Ge2SbGaTe5 in P3m1 by rVV10 -> density of electronic states g(E) within roughly 0.2 eV on either side of the Fermi level 0.350 states/eV per atom
Ru₂LaKO₆ in Amm2, no. 38, +1.5% biaxial strain in the (001) plane by rev-vdW-DF2 -> volume per atom 13 Å³/atom
YNi5 in P6/mmm, +2% biaxial strain in the (0001) plane by DFT (PBE) -> magnetization M 0.2 μ_B/atom
Na₂PF in P3, no. 143, +0.75% uniaxial strain along [0001] by DFT (PBEsol) -> theoretical band gap 0.0 eV
KBS2 in Cm, at 5 GPa by DFT (PBEsol) -> volume per atom 19 Å³/atom [observed: KBS2 (R-3c) at ambient pressure: volume 24.41 Å³/atom (diffraction)]
CSi₃O₈ in C2/m, no. 12 by r2SCAN meta-GGA -> ΔH_f -1.9 eV per atom
NbTaTiC₃ in P3̄m1, no. 164, P-3m1 order with 33% unlike pairs by SCAN -> density of electronic states g(E) within roughly 0.4 eV on either side of the Fermi level 0.298 states/eV per atom
Mo4SSe7 in Pm, +1% uniaxial strain along [100] by r2SCAN+D3(BJ) -> electron effective mass 0.75 m_0
half-Heusler CoTiSb, -1.2% uniaxial strain along [110] by DFT-LDA -> volume per atom 16 Å³/atom
MnHfSi in Pnma, no. 62 by DFT (PBEsol) -> magnetization M 0.5 μ_B/atom
Zr₂SrBaO₆ in Amm2, no. 38 by DFT-LDA -> hole effective mass (harmonic mean over directions) 1.262 m_0
SnMg₂SiO₆ in R3, no. 146, +3% biaxial strain in the (0001) plane by DFT (PBE) -> volume per atom 11 Å³/atom
TaSbS₅ in I4mm, no. 107 by DFT (PBE) -> volume per atom 38 Å³/atom
ZnCd₃S₂Se₂ in Pm, no. 6, -0.75% uniaxial strain along [010] by Stillinger-Weber (force field) -> strain-induced change in total energy 0.414 meV/atom, axial stress under uniaxial loading (tensile positive) -0.709 GPa
wurtzite BeSe, -1.5% biaxial strain in the (0001) plane by DFT (PBEsol) -> lowest optical-branch frequency at the BZ center (negative for an imaginary mode) 94.81 1/cm, orientationally averaged electronic relative permittivity ε_r,∞ 6.169 [observed: unstrained BeSe (F-43m): electronic permittivity 6.1]
B1 InN by DFT (PBEsol) (remark: without LO-TO splitting) -> highest phonon wavenumber at q = 0 (without LO–TO splitting) 277 1/cm [observed: InN (F-43m): highest zone-centre phonon 457 cm⁻¹ (film, Raman scattering)]
alpha-GeTe, +0.75% biaxial strain in the (0001) plane by DFT (PBE) -> strain-induced change in total energy 0.843 meV/atom, direction-averaged in-plane stress σ_ip (positive for tension) 0.634 GPa
In₃PAs₂ in I4̄m2, no. 119 by GFN1-xTB (tight binding) -> lowest optical-branch frequency at the BZ center (negative for an imaginary mode) 23.62 1/cm
SbVTe₄, isolated sheet by DFT-LDA -> ΔH_f -0.1 eV per atom
Co₆WTa in P4/mmm, no. 123, +0.8% biaxial strain in the (001) plane by EAM (force field) -> volume per atom 12 Å³/atom
Co₁₂TaMo₃ in R3̄m, no. 166 by DFT (PBE) -> density of electronic states g(E) within roughly 0.4 eV on either side of the Fermi level 0.907 states/eV per atom
KClF₄ in I4/mcm, no. 140 by PBEsol+D3(BJ) (remark: doubtful: it includes the strain energy of another functional's geometry) -> ΔH_f -1.6 eV per atom
B1 VC, at 3 GPa by RPBE -> volume per atom 9 Å³/atom [observed: VC (Fm-3m) at ambient pressure: volume 9.14 Å³/atom (diffraction)]
SnSi₃ in P4̄m2, no. 115, +3.6% shear strain between [100] and [001] by MS2 -> strain-induced change in total energy 5.942 meV/atom, shear component of the stress tensor 2.267 GPa
TeGeO₄ in Cmmm, no. 65 by SevenNet-0 (machine-learned potential) -> volume per atom 12 Å³/atom
SnMgN₂ in P6̄m2, no. 187 by PET-OMat-S (machine-learned potential) -> bulk modulus K 131 GPa
Sn₃CaBa₂O₉ in P4/mmm, no. 123 by rigid-ion Morse (force field) -> bulk modulus K 155 GPa
InCdScO₄ in Imma, no. 74, -1.5% uniaxial strain along [100] by DFT (PBE) -> strain-induced change in total energy 1.575 meV/atom, axial stress under uniaxial loading (tensile positive) -2.267 GPa
AuInCu₆S₄ in R3̄, no. 148, -1.5% biaxial strain in the (10-10) plane, other dimensions held by DFT (PBEsol) -> mean NN distance 2.406 Å, shortest bond length from Cu to its first coordination sphere 2.345 Å, longest Cu bond length in the first coordination shell 2.603 Å
NbWMo3 in Fmm2 by MACE-MPA-0 (machine-learned potential) -> bulk modulus K 302 GPa
TaBiPb₂O₆ in P4/mmm, no. 123 by DFT (PBEsol) -> density of electronic states g(E) within roughly 0.2 eV on either side of the Fermi level 0.157 states/eV per atom
HfTi3Si4 in Pm by DFT (PBE) -> cell parameter a 5.079 Å, unit-cell edge length b 3.681 Å, c lattice constant 6.641 Å, density 5.810 g/cm^3, mean NN distance 2.513 Å, conventional-cell β 90.51 deg